First-principles data

| formula | space group | system | method | remark | result | measured |
|---|---|---|---|---|---|---|
| Ca$_{2}$ZnF$_{6}$ | P-31m | - | a hybrid's calculation of manganese's light (HSE06 ΔSCF on r2SCAN+U's structure, scaled to measurement) | - | energy of Mn²⁺'s emission 2.256 eV | - |
| B2 ScIr | - | - | r2SCAN+rVV10 | - | bulk modulus 187 GPa | - |
| ordered ZnTe$_{0.25}$S$_{0.75}$ | P-43m | - | r2SCAN | - | magnetic moment 0.0 μB per atom | - |
| (110) ordered Ga$_{0.875}$Al$_{0.125}$As surface | F-43m | - | band alignment in G0W0 (on r2SCAN's bands) | - | ionisation energy by G0W0 at the most stable face 5.84 eV; electron affinity by G0W0 4.16 eV | - |
| (111) Ta$_{5}$Ga$_{3}$ surface | I4/mcm | - | r2SCAN | - | surface energy 2.5 J/m² | - |
| (211) Y$_{2}$MgNi$_{2}$ surface | P4/mbm | spin-paired calculation | r2SCAN | - | surface energy 1.2 J/m² | - |
| Hf$_{3}$GaC$_{2}$ | P6$_{3}$/mmc | isolated Mn solute atom | r2SCAN | - | heat of solution of Mn 0.98 eV; heat of solution of Mn at saturation 1.09 eV; change of volume by one atom of Mn 2.5 Å³ | - |
| K$_{4}$GeSe$_{4}$ | P-43n | - | r2SCAN+rVV10 | - | bulk modulus 22 GPa | - |
| LaMg$_{6}$Ge$_{2}$ | P-3m1 | - | r2SCAN | - | theoretical band gap 0.0 eV | - |
| TmIr | Pm-3m | - | r2SCAN | 4f levels left out | theoretical band gap 0.0 eV | - |
| CuIn$_{2}$PS$_{2}$ | I-4m2 | - | HSE06 | - | theoretical least direct gap 1.01 eV; theoretical band gap with spin-orbit coupling 1.01 eV | - |
| orthorhombic silver indium disulfide | - | gap: HSE06, wavelength: 589, thickness: 500 | r2SCAN with independent particles and HSE06's gap, at long wavelengths | - | long-wave refractive index by independent particles 2.45; long-wave birefringence by independent particles 0.024 | AgInS2 (chalcopyrite, I-42d): refractive index 2.5 |